First-principles data

At the rev-vdW-DF2 level, B2NAs [P-6m2] shows a volume of 13.4 Å³ per atom.

At the LDA level, rhombohedral NaGaSeTe [R3m] shows a formation energy of -0.10 eV per atom.

At the PBE+D3(BJ) level, rhombohedral BiSb3SeTe5 [R3m] (-2% equibiaxial strain in (0001)) shows a strain normal to the (0001) plane of 2.253 %.

According to PBEsol, Al4PSbAs2 [I-4] (+0.8% biaxial strain in the (001) plane) has a lattice constant a of 5.795 Å, a lattice constant c of 11.38 Å, a density of 3.567 g/cm³, a mean distance to the nearest neighbour of 2.453 Å, a shortest distance from As to its first shell of neighbours of 2.458 Å and a longest distance from As to its first shell of neighbours of 2.495 Å.

At the PBE+U level, orthorhombic AuCoSnF7 [Cmcm] shows a formation energy of -2.12 eV per atom.

According to non-SCC DFTB (tight binding), α-cristobalite silicon(IV) oxide [P4_32_12] has a volume of 13.5 Å³ per atom. As measured, SiO2 (P43212) has a volume of 14.27 Å³/atom (diffraction).

According to PET-MAD-S 1.6 (machine-learned potential), orthorhombic Hf3Si4N7 [Immm] (remark: without LO-TO splitting) has a highest zone-center phonon of 751 cm⁻¹.

According to r²SCAN, orthorhombic Cu2ZnTiS4 [Pmn2_1] has an electron effective mass of 1.84 electron masses.